## CaTe2O5 [P21/c]
DFT (r2SCAN) results
B0: 32 GPa

## GaMn2Hf3 [P4/mmm]
DFT (r2SCAN) results
B0: 151 GPa

## C10H15ClN4O2S [P-1]
r2SCAN+rVV10 results
B0: 14 GPa

## SnPdY [P-62m]
DFT (r2SCAN) results
B0: 103 GPa

## YbO [Fm-3m]
DFT (r2SCAN) results
B0: 132 GPa
experiment: bulk modulus = 130 GPa (give or take 10, by x-ray diffraction under pressure)

## Hf3Sc [Imm2]
DFT (r2SCAN) results
B0: 96 GPa

## Ta3S4 [C2/m]
DFT (r2SCAN) results
B0: 123 GPa

## Fe2NbTe3 [P21/m]
r2SCAN+rVV10 results
B0: 30 GPa

## Al2La5As [I4/mcm]
DFT (r2SCAN) results
B0: 49 GPa

## Ag2HgSiTe2Se2 [C2]
r2SCAN+rVV10 results
B0: 35 GPa

## PdCuTeO6 [C2/c]
DFT (r2SCAN) results
B0: 126 GPa

## SnRh2Sc3 [P4/mmm]
DFT (r2SCAN) results
B0: 108 GPa

## Co2La3Ge7 [Cmmm]
DFT (r2SCAN) results
B0: 90 GPa

## Ru2TmBa3O9 [P63/mmc]
DFT (r2SCAN) results
B0: 135 GPa

## Al2Ru3B2 [Cmmm]
DFT (r2SCAN) results
B0: 252 GPa

## IrCa2H5 [I4mm]
DFT (r2SCAN) results
B0: 56 GPa

## Nb3MgCa4N8 [R-3m]
DFT (r2SCAN) results
B0: 186 GPa

## ScY2CaS4 [P2/m]
DFT (r2SCAN) results
B0: 89 GPa

## Cu6TiMoSe8 [P-42m]
DFT (r2SCAN) results
B0: 39 GPa

## Au4Ca2Ba [Immm]
DFT (r2SCAN) results
B0: 52 GPa

## VMn2O5 [C2/c]
r2SCAN+U results
B0: 113 GPa

## Ru2V3 [P4/mmm]
DFT (r2SCAN) results
B0: 247 GPa

## KCoAu3(CN)6 [P312]
DFT (r2SCAN) results
B0: 35 GPa

## Ru2VMg [P4/mmm]
DFT (r2SCAN) results
B0: 180 GPa

## ZnRu2Nb [P4/mmm]
DFT (r2SCAN) results
B0: 232 GPa

## Mn2Sc2Ge2C [I4/mmm]
DFT (r2SCAN) results
B0: 97 GPa

## Ni3P [Cmcm]
DFT (r2SCAN) results
B0: 220 GPa
experiment: Ni3P (I-4): bulk modulus = 195 GPa (295 K, synchrotron XRD in a diamond anvil cell with neon)

## MnZr3 [Cmcm]
DFT (r2SCAN) results
B0: 88 GPa

## ScCuAgF6 [C2/c]
DFT (r2SCAN) results
B0: 43 GPa

## Mn2NbTi [Fm-3m]
DFT (r2SCAN) results
B0: 185 GPa

## NbTaSnO6 [P-31c]
DFT (r2SCAN) results
B0: 101 GPa

## Sn2PdLa [P21/m]
DFT (r2SCAN) results
B0: 79 GPa